Simulation summary

Calculations on intermetallic Ag3Pd5 in #12 (ordered, space group C2/m, 54% unlike pairs) with EAM (force field) yield an atomic volume of 15.5 Å3/atom.
With PET-OMAD-S (machine-learned potential), we obtain for Ir2NiCu2Al5 in Cm (-1.5% biaxial strain in the (010) plane) an E_strained − E_unstrained of 5.655 meV per atom and an average in-plane normal stress (+ tensile, − compressive) of -4.420 GPa.
Calculations on Cu4Se3 (copper selenide) in #141 with PBEsol yield a ΔEf of 0.10 eV per atom.
With LDA, we obtain for intermetallic RhPt2Cu4Ni in #139 (-1.5% biaxial strain parallel to (001)) an electronic density of states near the Fermi level (within about 0.2 eV) of 1.336 states/eV per atom.
Calculations on intermetallic Ti2Ni3 in #63 with SG4 yield a theoretical E_gap of 0.00 eV.
Calculations on willemite-II silicon nitride (+1% biaxial strain parallel to (001)) with PBEsol yield an εs of 9.5. Experimentally, unstrained Si3N4 (amorphous) has a static permittivity of 7 (low-frequency).
With r2SCAN, we obtain for ScGa in Pnma an electronic density of states near the Fermi level (within about 0.2 eV) of 0.712 states/eV per atom, an arithmetic mean of the Voigt and Reuss shear moduli of 56.00 GPa, a Hill Young's modulus EH of 137.7 GPa, a VRH Poisson's ratio of 0.229, an isotropic aggregate VP of 5.763 km s⁻¹ and a transverse wave speed cT in a polycrystalline solid of 3.415 km s⁻¹.
With PBEsol, we obtain for alpha-lithium nitride an atomic volume of 10.9 Å3/atom. Measurements on Li3N (P6/mmm) find a volume of 11.36 Å³/atom (diffraction).
With HSE06+D3(BJ), we obtain for C8H10P2 in P21/c (at 1 GPa) (remark: doubtful) a me* of 1.56 m_e.
Calculations on Hf3ZrC2 (hafnium zirconium carbide) in #6 with OFR2 yield an electronic density of states near the Fermi level (within about 0.4 eV) of 0.554 states/eV per atom.
Calculations on Fe3Pt2Ni in C2/m (at 9 GPa) with HSE12s yield an electronic density of states near the Fermi level (within about 0.2 eV) of 0.349 states/eV per atom, a spin polarization ratio near the Fermi energy of -39.40 % and a highest spin magnetic moment among all atomic sites of 3.511 μ_B.
With r2SCAN, we obtain for YHf2NbO8 (yttrium hafnium niobium oxide) in #119 a ΔEf of -3.31 eV per atom.
With PET-OMat-S (machine-learned potential), we obtain for MnZrO3 (manganese zirconium oxide) in #161 (-0.75% biaxial strain parallel to (0001)) an atomic volume of 12.5 Å3/atom.
With LAK, we obtain for intermetallic Ti3Co2Cu in #164 (remark: doubtful: it includes the strain energy of another functional's geometry) a ΔEf of -0.24 eV per atom.
Calculations on intermetallic CaIrPb2 in #63 (-1% biaxial strain parallel to (001)) with r2SCAN yield a longest Ir–neighbour distance in the first coordination sphere of 3.216 Å and a strain perpendicular to the (001) plane of 1.371 %.
Calculations on ICl3 in P-1 (at 0.5 GPa) with LDA yield a me* of 0.61 m_e.
With r2SCAN, we obtain for titanium monoxide (TiO) in #189 (+1.5% biaxial strain parallel to (0001)) a strain perpendicular to the (0001) plane of -0.953 %.
Calculations on intermetallic TmMg3 in #221 (at the lattice parameters of TmIn3) with HISS yield an electronic density of states near the Fermi level (within about 0.2 eV) of 0.525 states/eV per atom, a spin polarization ratio near the Fermi energy of 3.09 % and a highest spin magnetic moment among all atomic sites of 1.037 μ_B.
Calculations on CClN in #59 (at 1.5 GPa) with mBEEF (remark: doubtful) yield a hole effective mass (harmonic mean over directions) of 3.643 m_e.
Calculations on Mg2PtO4 (magnesium platinum oxide) in #65 with RS-DDH yield a theoretical E_gap of 4.41 eV.
Calculations on intermetallic HgSnBi2 in #221 with PET-OMat-S (machine-learned potential) yield a bulk elastic modulus of 32 GPa.
Calculations on B2Al4Sb3As3 in P3m1 with HSE06 yield a theoretical E_gap of 0.67 eV.
Calculations on a free-standing 2D crystal of chromium disulfide (CrS2) with PBEsol (remark: not the ground state) yield a theoretical E_gap of 0.00 eV.
With HSE06+D3, we obtain for C8H20Cu2I2N4S4 in P-1 a longest Cu–neighbour distance in the first coordination sphere of 2.301 Å.